| crystal | symmetry | experimental value | theory | remark | formation enthalpy [eV/atom] |
|---|---|---|---|---|---|
| Sr2CdGe2OS6 | P-421m | - | HSE | - | -1.34 |
| monoclinic PbCu2O2 | C2/c | - | GGA-PBEsol | - | -0.69 |
| B1 TiC | - | formation enthalpy = -184.1 kJ/mol (NaCl type, 298 K) | HSEsol | - | -1.04 |
| trigonal CaZn2P2 | P-3m1 | - | rev-vdW-DF2 | - | -0.74 |
| orthorhombic BaFe2Se3 | Pnma | - | BEEF-vdW | - | -0.89 |
| cubic perovskite TlMnCl3 | Pm-3m | - | vdW-DF2 | - | -1.38 |
| defect chalcopyrite ZnGa2S4 | - | - | revPBE | - | -0.70 |
| tetragonal V5Ge3 | I4/mcm | formation enthalpy = -331.8 kJ/mol (tetragonal, 298 K) | rev-vdW-DF2 | - | -0.38 |
| orthorhombic Fe4O5 | Cmcm | - | RPBE | - | -0.99 |
| tetragonal Ta5Ge3 | I4/mcm | - | r²SCAN, corrected for spin-orbit coupling | - | -0.43 |
| NaTl-type LiIn | - | - | r²SCANh | - | -0.38 |
| γ-InSe | R3m | formation enthalpy = -118 kJ/mol (at 298 K) | r²SCAN | - | -0.68 |
| cubic KNbO3 | Pm-3m | KNbO3 (orthorhombic perovskite, Amm2): formation enthalpy = -1336 kJ/mol (powder, 298 K, oxide melt solution calorimetry with thermochemical cycle) | BLYP | - | -2.65 |
| zinc-blende GaAs | F-43m | formation enthalpy = -71 kJ/mol (298 K) | AM05 | - | -0.33 |
| monoclinic TlGaSe2 | - | - | rVV10 | it relaxed far from the starting structure | -0.54 |
| CrB-type NbB | Cmcm | - | AM05 | - | -0.87 |